Simulation summary

[vdW-DF2] cotunnite-type manganese(II) fluoride(001) surface, t_film = 3.4 Å (remark: not the ground state; doubtful: it includes the strain energy of another functional's geometry): E_surf = 0.19 J m-2
[PBEsol] hexagonal Cu3SrSi2(10-10) surface in P6_3/mmc, t_film = 7.0 Å: electron work function = 4.12 eV
[GAM] Y2OS2 in P21/c, (001) surface, 10.1 Å film (remark: doubtful: it includes the strain energy of another functional's geometry): E_surf = 0.65 J m-2
[PET-MAD-S 1.6 (machine-learned potential)] Ta4InSe4S4 in F-43m: bulk modulus B = 64 GPa
[HISS] rhombohedral AuCa2O2Cl in R-3m: bulk modulus B = 66 GPa
[HSE06] Ga8PAs6Sb in Pm, Se substituting for As (site 6 of 6), 1 in 12: calculated ε(lowest unoccupied) − ε(highest occupied) = 0.000 eV
[SG4] rhombohedral AlGa7AsSb7 in R3m, neutral Al antisite on the Ga site (site 2 of 7), supercell of 48 atoms: calculated ε(lowest unoccupied) − ε(highest occupied) = 0.000 eV
[WC] orthorhombic K2TlCsS2 in Pmn2_1: median ħω of optical transitions = 4.324 eV
[r2SCAN] Cs2SrMnBr6 in P-3m1, (10-10) surface, 20.0 Å film: conduction band minimum below the vacuum level = 2.24 eV
[r2SCAN+D3(BJ)] W3Ti5Si8 in Pmm2: electronic DOS in a window of about ±0.4 eV centered on the Fermi energy = 0.480 states/eV per atom
[HSE06] Nb6WPd in I4/mmm: electronic DOS in a window of about ±0.4 eV centered on the Fermi energy = 0.636 states/eV per atom
[TM] monoclinic ordered Zr0.5Ti0.5I2 in Cm, two-dimensional (2D) nanosheet, 1 layer thick (remark: doubtful: it includes the strain energy of another functional's geometry): formation energy from the elements = -1.05 eV/atom
[PBEsol] hexagonal Ir3Ti3SiGe2 in P-62m (remark: doubtful: the cell and its end members may not have kept one structure): enthalpy of mixing ΔH_mix from the P-62m end members TiIrGe and TiIrSi = -25.80 meV per atom
[optB88-vdW] tetragonal MoTiBa2O6 in I4/mmm, O-site Cl, 1 in every 18 substituted: electronic DOS in a window of about ±0.4 eV centered on the Fermi energy = 0.392 states/eV per atom
[HSE06] monoclinic Pb7S3Se4 in C2/m, neutral S-site vacancy (site 2 of 2), supercell of 42 atoms: calculated maximum bandgap in the neighbourhood of the Fermi energy = 0.489 eV, calculated ε(lowest unoccupied) − ε(highest occupied) = 0.489 eV
[PBEsol+D3] chalcopyrite TlCuS2, neutral S-site vacancy, 32-site supercell, all Δμ = 0 relative to the elemental phases (remark: doubtful: it includes the strain energy of another functional's geometry): defect formation enthalpy ΔHf = 1.55 eV
[HSE06+D3] Hf2PtSe4S2 in Cm: volumetric mass density = 7.337 g cm⁻³, ⟨dNN⟩ = 2.510 Å, a-axis length = 18.49 Å, b-axis lattice constant = 3.687 Å, unit cell dimension c = 6.192 Å, interaxial angle β in the conventional cell = 91.96 °
[GAM] orthorhombic Nb3As2P(010) surface in Imm2, t_film = 5.1 Å: electron work function = 4.46 eV
[PET-MAD-S 1.6 (machine-learned potential)] orthorhombic Ga6ScY5La3 in F222: mean atomic volume = 26.8 Å³/atom
[r2SCAN+rVV10] tetragonal Tl2SeI4 in I4/mmm, neutral Tl-site vacancy, supercell of 28 atoms: total magnetic moment per cell = 0.912 Bohr magnetons, maximum atom-resolved spin moment = 0.085 Bohr magnetons
[HSE12+SOC] monoclinic NiIrY2(100) surface in P2_1/m, t_film = 15.6 Å (remark: doubtful: it includes the strain energy of another functional's geometry): E_surf = 0.96 J m-2
[r2SCAN] D019 trinickel aluminide: electronic DOS in a window of about ±0.2 eV centered on the Fermi energy = 0.810 states/eV per atom, degree of spin polarisation around EF = -65.79 %, maximum atom-resolved spin moment = 0.288 Bohr magnetons; vs experiment: Ni3Al (cubic Cu3Au type (L1_2), Pm-3m): ordered moment = 0.075 μB (for Ni, magnetisation)
[SevenNet-l3i5 (machine-learned potential)] Y2CrAgC in P4/mmm, Zr substituting for Y, 1 in 12: substitution energy = 0.17 eV
[PBEsol] monoclinic In7Au2Sr3(100) surface in C2/m, t_film = 10.0 Å: electron work function = 3.48 eV
[LDA] cubic HfSr6O8 in Fm-3m (remark: doubtful: it includes the strain energy of another functional's geometry): formation energy from the elements = -3.29 eV/atom
[HISS] cubic InAg2Zr(110) surface in Fm-3m, t_film = 9.5 Å: calculated energy gap = 0.00 eV
[HSE03] orthorhombic NiCo(010) surface in Pnma, t_film = 7.9 Å: electronic DOS in a window of about ±0.2 eV centered on the Fermi energy = 0.300 states/eV per atom, degree of spin polarisation around EF = -9.05 %, maximum atom-resolved spin moment = 2.176 Bohr magnetons
[HISS] monoclinic In2AgBa2 in C2/m, In-site Cd (3-fold site), 1 in every 12 substituted: electronic DOS in a window of about ±0.4 eV centered on the Fermi energy = 0.453 states/eV per atom
[HSE06] tetragonal AgIrSc2 in P4/mmm: electronic DOS in a window of about ±0.4 eV centered on the Fermi energy = 0.455 states/eV per atom
[HSE06] cubic SnTi3 in Pm-3m, Sn-site Al, 1 in every 8 substituted: substitution energy = 0.26 eV
[r2SCAN] trigonal Ga2Zn2MgBa in P-3m1, neutral Ba-site vacancy, 24-site supercell, all Δμ = 0 relative to the elemental phases (remark: doubtful): defect formation enthalpy ΔHf = 2.87 eV
[HSE06] rhombohedral NiFe3Mn3 in R3m, neutral Mn antisite on the Ni site, 28-site supercell, all Δμ = 0 relative to the elemental phases (remark: doubtful: it includes the strain energy of another functional's geometry): defect formation enthalpy ΔHf = 1.03 eV